DFT results

compound	symmetry	system	method	remark	result	measured
Ga8TaTi4Sc	C2/m, no. 12	-	LDA	-	calculated energy band gap 0.00 eV	-
FeCo6Pt	P4/mmm	-1.5% biaxial strain in the (110) plane	EAM (force field)	-	volume 11.3 Å^3/atom	-
ferroelectric NbLiO3	-	-1.5% biaxial strain parallel to (10-10)	LDA	-	calculated minimum direct band gap 3.355 eV	unstrained NbLiO3 (R3c): smallest direct gap 4.0 eV (single crystal, 298 K, direct transition)
B1 ZnO	-	-1.6% biaxial strain parallel to (001)	PBE+D3(BJ)	doubtful	harmonic mean of the directional hole effective masses 0.748 m0	unstrained ZnO (wurtzite, P63mc): hole mass 0.59 m_e
ZnTe	-	-	PET-MAD-S 1.6 (machine-learned potential)	-	compression modulus 47 GPa	bulk modulus 51 GPa
NaO4I	I41/a, no. 88	uniaxially strained by +2.4% along [110], zero transverse strain	LDA	-	calculated minimum direct band gap 1.789 eV	-
BaPd2PAs	P4mm	+4.5% shear strain between [001] and [100]	revPBE	-	density of states N(E) averaged over approximately EF ± 0.2 eV 0.363 states/eV per atom	-
Sn3S2Se4	Cm, no. 8	-	PET-OMat-S+D3(BJ) (machine-learned potential)	without LO-TO splitting	top zone-centre optical mode 295 cm^-1	-
tetragonal double perovskite WCdSr2O6	I4/m, no. 87	-	r2SCAN+D3(BJ)-ATM	-	calculated energy band gap 3.57 eV	-
SnZrS4	-	2D slab	HSEsol	-	electron affinity (EA) 6.20 eV	-
SrCaPt3O8	R3m	-2.4% uniaxial strain along [11-20], other dimensions held	PBE	-	average nearest-neighbour interatomic distance 2.081 angstrom; minimum first-shell coordination distance d_min of Sr 2.368 angstrom; maximum first-shell bond length around strontium 2.526 angstrom	-
V3Al3N8	P-6, no. 174	-	MACE-MPA-0 (machine-learned potential)	-	elastic tensor component C44 36.23 GPa	-
Pd5PtGe2Si	Pm, no. 6	[100] axis strained uniaxially by +1%	PBE	-	volume 15.2 Å^3/atom	-
PbTa2S6	-	2D slab	PBEsol	-	E_vac − EF 5.89 eV	-
GaFeO3	R32, no. 155	-	AM05	-	maximum local spin moment 3.693 Bohr magnetons	GaFeO3 (Pna21): ordered moment 3.9 μB (for Fe, Fe1 site)
ordered Ga0.5Al0.5P	P-4m2, no. 115	-1.6% biaxial strain parallel to (100)	PBEsol	-	conduction-band effective mass 0.33 m0	-
CoPtGeSi	Pmn21	-	PBEsol	-	calculated density 10.65 g cm⁻³; average nearest-neighbour interatomic distance 2.344 angstrom; lattice constant a 3.487 angstrom; cell length b 5.312 angstrom; lattice parameter c 5.973 angstrom; mean Pt-site bond distance (CN = 10) 2.608 angstrom	-
NiZnInAs	P3m1	on the lattice of NiZnInSb	LDA	-	density of states N(E) averaged over approximately EF ± 0.2 eV 0.480 states/eV per atom; Fermi-surface average of vF 6.040 10⁵ m/s	-
W3CrCN3	P3m1, no. 156	-	PET-OMat-S (machine-learned potential)	-	Hill shear modulus 172.4 GPa; VRH Young's modulus 442.6 GPa; elastic tensor component C11 604.5 GPa; elastic tensor component C12 195.6 GPa; elastic tensor component C13 190.0 GPa; elastic tensor component C33 714.3 GPa	-
Ti2HfSiO8	C2/m, no. 12	-	r²SCAN	-	conduction-band effective mass 1.16 m0	-
AlNiMn6C2	P4/mmm, no. 123	-	PBEsol	-	volume 10.5 Å^3/atom	-
Hg3Se2	P-421m, no. 113	-	PET-MAD-S 1.6 (machine-learned potential)	-	formation enthalpy -0.05 eV atom⁻¹	-
B6AsSb5	P3m1, no. 156	-	SevenNet-0 (machine-learned potential)	-	formation enthalpy 0.29 eV atom⁻¹	-
Nb5MoN6	Amm2	-2% uniaxial strain along [010]	PBE	-	lattice constant a 5.587 angstrom; cell length b 2.909 angstrom; lattice parameter c 15.51 angstrom; calculated density 8.495 g cm⁻³; average nearest-neighbour interatomic distance 2.189 angstrom; minimum first-shell coordination distance d_min of Nb 2.190 angstrom	-
KNa2LiO2	I4mm	-	MACE-MPA-0 (machine-learned potential)	-	formation enthalpy -1.34 eV atom⁻¹	-
Zn6HgBeS8	P3m1, no. 156	-	PET-MAD-S 1.6 (machine-learned potential)	-	Hill shear modulus 31.63 GPa; VRH Young's modulus 83.00 GPa; elastic tensor component C11 113.7 GPa; elastic tensor component C12 53.98 GPa; elastic tensor component C13 45.37 GPa; elastic tensor component C33 147.6 GPa	-
Si5CGe4	I-4m2, no. 119	+2% biaxial strain parallel to (001)	PBE	doubtful	density of states N(E) averaged over approximately EF ± 0.2 eV 0.070 states/eV per atom	-
MoZrS4	P-6m2, no. 187	-	GFN1-xTB (tight binding)	doubtful: it relaxed to a cell whose proportions differ from the given one's by over 8%; without LO-TO splitting	top zone-centre optical mode 366 cm^-1	-
Ru3Rh	Pm-3m	+3% biaxial strain in the (110) plane	PBEsol	-	volume 14.0 Å^3/atom	-
WNbS3Te	Pm, no. 6	+1% biaxial strain parallel to (001)	PBE+D3(BJ)	-	volume 19.8 Å^3/atom	-
HfSi3C4	P3m1	on the lattice of TiSi3C4	PBEsol	-	average nearest-neighbour interatomic distance 1.880 angstrom; mean Hf-site bond distance (CN = 4) 2.059 angstrom	-
Ni2Co3Si10	R-3m, no. 166	-	PET-OMat-S (machine-learned potential)	without LO-TO splitting	top zone-centre optical mode 382 cm^-1	-